{"formula": "hcp Er", "xc": "WC", "remark": "not the ground state", "density of states N(E) averaged over approximately E_F ± 0.2 eV [states/eV per atom]": 7.827, "⟨v_F⟩ [10⁵ m/s]": 0.565, "spin polarization near the Fermi level [%]": -82.12, "largest atomic spin magnetic moment [Bohr magnetons]": 2.435, "experiment": "ordered moment = 9 μB (hcp, for Er, neutron diffraction)"}
{"formula": "B2 AuMg", "sg": "Pm-3m", "xc": "GGA-PBE", "density of states N(E) averaged over approximately E_F ± 0.2 eV [states/eV per atom]": 0.289, "⟨v_F⟩ [10⁵ m/s]": 13.37, "G_H [GPa]": 29.89, "Young's modulus (Voigt–Reuss–Hill average) [GPa]": 80.01, "elastic stiffness coefficient c11 [GPa]": 101.0, "elastic stiffness coefficient c12 [GPa]": 73.40}
{"formula": "TiNb", "sg": "R-3m", "xc": "LDA", "density of states N(E) averaged over approximately E_F ± 0.2 eV [states/eV per atom]": 1.647, "⟨v_F⟩ [10⁵ m/s]": 3.944}
{"formula": "NiCoFe2", "sg": "No. 160", "xc": "GGA-PBE", "density of states N(E) averaged over approximately E_F ± 0.2 eV [states/eV per atom]": 1.151, "⟨v_F⟩ [10⁵ m/s]": 2.344, "spin polarization near the Fermi level [%]": -67.39, "largest atomic spin magnetic moment [Bohr magnetons]": 2.535}
{"formula": "fluorite-type CoSi2", "sg": "Fm-3m", "case": "+1% biaxial strain in the (001) plane", "xc": "LDA", "density of states N(E) averaged over approximately E_F ± 0.2 eV [states/eV per atom]": 0.335, "⟨v_F⟩ [10⁵ m/s]": 7.567, "E(ε) − E(0) [meV/atom]": 1.921, "avg. in-plane stress (+ = tension) [GPa]": 2.411}
{"formula": "NbHfS4", "case": "ultrathin sheet, biaxial strain ε_∥ = +2%", "xc": "GGA-PBE", "density of states N(E) averaged over approximately E_F ± 0.2 eV [states/eV per atom]": 0.494, "E(ε) − E(0) [meV/atom]": 7.946, "mean in-plane 2D stress (positive = tensile) [N/m]": 1.838}
{"formula": "GaFe3Mn3Ge", "sg": "No. 99", "case": "+1.5% (001) biaxial strain", "xc": "GGA-PBE", "density of states N(E) averaged over approximately E_F ± 0.2 eV [states/eV per atom]": 0.748, "spin polarization near the Fermi level [%]": 25.28, "largest atomic spin magnetic moment [Bohr magnetons]": 2.106, "E(ε) − E(0) [meV/atom]": 2.402, "avg. in-plane stress (+ = tension) [GPa]": 1.921}
{"formula": "Zn2Mg", "sg": "No. 15", "xc": "GGA-PBEsol", "density of states N(E) averaged over approximately E_F ± 0.2 eV [states/eV per atom]": 0.256}
{"formula": "3R-NbS2", "sg": "No. 160", "xc": "GGA-PBE", "density of states N(E) averaged over approximately E_F ± 0.2 eV [states/eV per atom]": 0.863, "⟨v_F⟩ [10⁵ m/s]": 2.474}
{"formula": "NiPS3", "sg": "No. 12", "case": "[010] axis strained by +3.6%, remaining dimensions unchanged", "xc": "LDA", "remark": "not the ground state", "density of states N(E) averaged over approximately E_F ± 0.2 eV [states/eV per atom]": 0.650, "largest atomic spin magnetic moment [Bohr magnetons]": 0.000, "experiment": "unstrained NiPS3 (monoclinic layered honeycomb, C2/m): ordered moment = 1.05 μB (for Ni, quoted from earlier experiment)"}
{"formula": "MoSiC2", "sg": "No. 156", "xc": "TPSS", "density of states N(E) averaged over approximately E_F ± 0.2 eV [states/eV per atom]": 0.427}
{"formula": "PtCo", "sg": "No. 221", "xc": "LDA", "density of states N(E) averaged over approximately E_F ± 0.2 eV [states/eV per atom]": 1.897, "⟨v_F⟩ [10⁵ m/s]": 2.306, "spin polarization near the Fermi level [%]": -65.05, "largest atomic spin magnetic moment [Bohr magnetons]": 1.684, "experiment": "PtCo (CuAuI type, P4/mmm): ordered moment = 1.6 μB (for Co, atomically ordered)"}
{"formula": "W3Ta", "sg": "No. 223", "case": "-1% (110) biaxial strain", "xc": "GGA-PBEsol", "density of states N(E) averaged over approximately E_F ± 0.2 eV [states/eV per atom]": 0.650, "E(ε) − E(0) [meV/atom]": 4.363, "avg. in-plane stress (+ = tension) [GPa]": -4.260}
{"formula": "BaSrFeBiO6", "sg": "F-43m", "xc": "optB86b-vdW", "remark": "not the ground state; doubtful", "density of states N(E) averaged over approximately E_F ± 0.2 eV [states/eV per atom]": 0.159, "spin polarization near the Fermi level [%]": -80.32}
{"formula": "CoFe3", "sg": "No. 221", "case": "in the unit cell of Fe3Pt", "xc": "LDA", "density of states N(E) averaged over approximately E_F ± 0.2 eV [states/eV per atom]": 1.411, "⟨v_F⟩ [10⁵ m/s]": 2.395, "spin polarization near the Fermi level [%]": -66.20, "largest atomic spin magnetic moment [Bohr magnetons]": 2.602}
{"formula": "L12 Cu3Au", "case": "+1.6% (001) biaxial strain", "xc": "GGA-PBE", "density of states N(E) averaged over approximately E_F ± 0.2 eV [states/eV per atom]": 0.293, "E(ε) − E(0) [meV/atom]": 2.057, "avg. in-plane stress (+ = tension) [GPa]": 1.687}